First-principles data

hybrid DFT (HSE06) gives lead iodide in P2_1/c a calculated Eg of 2.9 eV. In the lab, PbI2 (P-3m1) shows a band gap of 2.55 eV (a direct gap, at about 4 K, from the exciton series).

DFT (r2SCAN) predicts that KBi3O6 in R3 has a calculated Eg of 1.2 eV.

hybrid DFT (HSE06) gives NaAsSeS in Cc a calculated Eg of 1.6 eV.

HSE06 with spin-orbit coupling gives HgZn2S3 in Imm2 a calculated Eg of 2.1 eV.

hybrid DFT (HSE06) gives SrP3 in C2/m a calculated Eg of 1.0 eV.

hybrid DFT (HSE06) predicts that Mg6SbPN2 in P4/mmm has a calculated Eg of 1.9 eV.

DFT (r2SCAN) predicts that PdTi6Sb in Pm-3 has a calculated Eg of 0.0 eV.

DD-r2SCANH with spin-orbit coupling predicts that BCBF in P-62m has a calculated Eg of 6.6 eV.

DFT (r2SCAN) gives OsLaGe3 in I4mm a calculated Eg of 0.0 eV.

hybrid DFT (HSE06) predicts that Ta9O25P in I-4 has a calculated Eg of 4.3 eV.

hybrid DFT (HSE06) gives PaNaO3 in Pnma a calculated Eg of 5.1 eV.

DFT (r2SCAN) gives Be5B in P6_3/mmc a calculated Eg of 0.0 eV.